With GGA-PBE, we obtain for Cs2FI [R-3m] an elastic constant C33 of 21.87 GPa, an elastic constant C44 of 7.82 GPa and a hole mass (harmonic mean over directions) of 1.527 m_e.
Calculations on hexagonal CdS [P6_3mc] (in the unit cell of CdSe) with GGA-PBEsol yield an elastic constant C33 of 66.60 GPa, an elastic constant C44 of 17.27 GPa, a Poisson's ratio (Hill average) of 0.252, a longitudinal speed of sound in a polycrystal of 3.720 km/s, a transverse speed of sound in a polycrystal of 2.141 km/s and an elastic Debye temperature of 232.5 K. In experiments on unstrained CdS (P63mc), the Poisson's ratio is 0.364 (isotropic average of measured elastic constants), the longitudinal speed of sound is 4.5 km/s (300 K) and the Debye temperature is 216 K (calorimetric, low-temperature limit, T = 0; Mn impurity present). In experiments on unstrained CdS (hexagonal, P63mc), the C33 is 93.6 GPa (single crystal, constant electric field). In experiments on unstrained CdS (hexagonal, class 6mm, P63mc), the C44 is 15 GPa. In experiments on unstrained CdS (hexagonal, point group 6mm, P63mc), the transverse speed of sound is 1800 m/s (single crystal, shear mode).